Q: What does r²SCAN+U give for monoclinic O5Ti2V (C2/c, no. 15)?
A: The maximum on-site magnetic moment is 2.02 Bohr magnetons, the μ0M is 0.00 T and the ferromagnetic stabilization energy relative to the lowest competing magnetic order is -4 meV per magnetic atom.

Q: What does r2SCAN give for LuMnCoSi2 (I-4m2)?
A: The volume is 15 Å³/atom.

Q: What does r2SCAN give for CaGeO3 (I4/mcm)?
A: The formation energy from the elements is -2.5 eV atom⁻¹.
Experimentally, CaGeO3 (P-1) has a formation enthalpy of -1280 kJ/mol, or -2.66 eV/atom (298 K, thermochemical tables).

Q: What does r2SCAN give for hexagonal MnMo2O7 (P-6m2, no. 187)?
A: The maximum on-site magnetic moment is 4.16 Bohr magnetons, the μ0M is 0.00 T and the ferromagnetic stabilization energy relative to the lowest competing magnetic order is -4.2 meV per magnetic atom.

Q: What does r2SCAN give for triclinic GaNaO5Te (P-1, no. 2)?
A: The crystal density is 4.81 g cm⁻³, the energy above the lowest-energy combination of other phases is 45 meV atom⁻¹ and the E_coh is 4.14 eV atom⁻¹.

Q: What does PBE give for Mn2NiP6 (Pnnm)?
A: The volume is 13 Å³/atom.

Q: What does r²SCAN+U give for rhombohedral CrF6KSr (R3, no. 146)?
A: The calculated smallest valence-to-conduction band separation at the same k-point is 4.22 eV.

Q: What does r2SCAN give for orthorhombic H2O9Sr7V2 (Immm, no. 71)?
A: The volume is 14 Å³/atom.

Task: estimate the PBE result for TiV2Al (Fm-3m).
Answer: volume 15 Å³/atom

Q: What does r²SCAN+rVV10 give for monoclinic H2O4S (C2/c, no. 15)?
A: The crystal density is 2.24 g cm⁻³, the energy above the lowest-energy combination of other phases is -31 meV atom⁻¹ and the E_coh is 3.97 eV atom⁻¹.

Q: What does r²SCAN+U give for rhombohedral Ca2FeO6Ta (R3, no. 146)?
A: The maximum on-site magnetic moment is 3.99 Bohr magnetons, the μ0M is 0.00 T and the ferromagnetic stabilization energy relative to the lowest competing magnetic order is -17 meV per magnetic atom.

Q: What does r2SCAN give for TlYI4 (C2/c)?
A: The crystal density is 4.75 g cm⁻³, the energy above the lowest-energy combination of other phases is 12 meV atom⁻¹ and the E_coh is 3.21 eV atom⁻¹.